Simulation summary

| Formula | Space group | Functional | Calculated electronic band gap [eV] | lab value |
|---|---|---|---|---|
| orthorhombic ordered Cd0.5Zn0.5Ge2O5 | Amm2, orthorhombic | DFT (r2SCAN) | 1.53 | - |
| hexagonal BAs | P-6m2, hexagonal | HSE03 | 0.80 | BAs (cubic (zinc blende), F-43m): band gap 1.82 eV (single crystal, 300 K, UV-visible absorption) |